According to HSE06, wurtzite MgTe (P63mc) (+0.75% biaxial strain in the (0001) plane) has a volume per atom of 34.0 Å³ per atom. In experiments on unstrained MgTe (P63mc), the volume is 32.42 Å³/atom (diffraction).
According to optPBE-vdW, TiTeSe<sub>2</sub>S<sub>2</sub> (P-1) has a volume per atom of 24.8 Å³ per atom.